{"formula": "rock-salt LaSb", "sg": "Fm-3m", "case": "-1% biaxial strain in the (001) plane", "xc": "DFT-PBEsol", "cell volume per atom [A^3/atom]": 33, "measured": "unstrained LaSb (Fm-3m): volume = 34.17 Å³/atom (diffraction)"}
{"formula": "TiHf3N2", "sg": "#38", "case": "+2.4% [001] uniaxial strain", "xc": "DFT-PBE", "cell volume per atom [A^3/atom]": 15}
{"formula": "Ga3AsP2", "sg": "#44", "xc": "DFT-PBEsol", "cell volume per atom [A^3/atom]": 21}
{"formula": "Sn3Si3C2Ge4", "sg": "#25", "case": "-2% equibiaxial strain in (100)", "xc": "DFT-r2SCAN", "cell volume per atom [A^3/atom]": 20}
{"formula": "Zn2MgSe3", "sg": "#156", "xc": "TPSS", "cell volume per atom [A^3/atom]": 24}
{"formula": "TaGaBa2O6", "sg": "#123", "xc": "DFT-PBE", "cell volume per atom [A^3/atom]": 14}
{"formula": "InGaN2", "sg": "P3m1", "xc": "WC", "cell volume per atom [A^3/atom]": 14}
{"formula": "CdCl2-type NiCl2", "xc": "rev-vdW-DF2", "cell volume per atom [A^3/atom]": 19, "measured": "volume = 20.31 Å³/atom (diffraction)"}
{"formula": "GeSiCSn", "sg": "#25", "case": "pressure: 20 GPa", "xc": "DFT-PBEsol", "cell volume per atom [A^3/atom]": 15}
{"formula": "Co2GaSn", "sg": "P4/mmm", "xc": "SevenNet-l3i5 (machine-learned potential)", "remark": "doubtful: it relaxed to a cell whose proportions differ from the given one's by over 8%", "cell volume per atom [A^3/atom]": 14}
{"formula": "lonsdaleite Ge", "xc": "DFT-PBEsol", "cell volume per atom [A^3/atom]": 23, "measured": "Ge (Fd-3m): volume = 22.63 Å³/atom (diffraction)"}
{"formula": "Mg2Lu", "sg": "#227", "xc": "MACE-MPA-0 (machine-learned potential)", "cell volume per atom [A^3/atom]": 25}
{"formula": "SnPbS2", "sg": "#166", "case": "+1.5% equibiaxial strain in (11-20)", "xc": "DFT-PBEsol", "cell volume per atom [A^3/atom]": 25}
{"formula": "sudburyite (PdSb)", "sg": "#194", "xc": "DFT-PBE", "cell volume per atom [A^3/atom]": 22, "measured": "volume = 20.10 Å³/atom (diffraction)"}
{"formula": "FeCoPtNi", "sg": "Pmmm", "case": "-0.8% uniaxial strain along [001]", "xc": "PET-OMat-S (machine-learned potential)", "cell volume per atom [A^3/atom]": 12}
{"formula": "TiN", "case": "-1% equibiaxial strain in (001)", "xc": "DFT-PBE", "cell volume per atom [A^3/atom]": 9, "measured": "unstrained TiN (Fm-3m): volume = 9.51 Å³/atom (diffraction)"}
{"formula": "Hf2LaKO6", "sg": "#38", "xc": "SevenNet-0+D3(BJ) (machine-learned potential)", "cell volume per atom [A^3/atom]": 14}
{"formula": "Ti2NbVO8", "sg": "Pmmm", "xc": "PET-OMat-S (machine-learned potential)", "cell volume per atom [A^3/atom]": 11}
{"formula": "AuCl", "sg": "#139", "xc": "r²SCAN+D3(BJ)", "cell volume per atom [A^3/atom]": 21}
{"formula": "SnGeO4", "sg": "#14", "xc": "PET-MAD-S 1.6 (machine-learned potential)", "cell volume per atom [A^3/atom]": 10}
{"formula": "TiZrSr2O6", "sg": "#123", "case": "pressure: 6 GPa", "xc": "DFT (LDA)", "cell volume per atom [A^3/atom]": 12}
{"formula": "AsNbO4", "sg": "#2", "xc": "MACE-MPA-0 (machine-learned potential)", "cell volume per atom [A^3/atom]": 14}
{"formula": "Mn11WSc", "sg": "#8", "xc": "DFT-PBE", "cell volume per atom [A^3/atom]": 12}
{"formula": "Al2RhLi", "sg": "#225", "xc": "DFT-PBEsol", "cell volume per atom [A^3/atom]": 13, "measured": "volume = 13.35 Å³/atom (diffraction)"}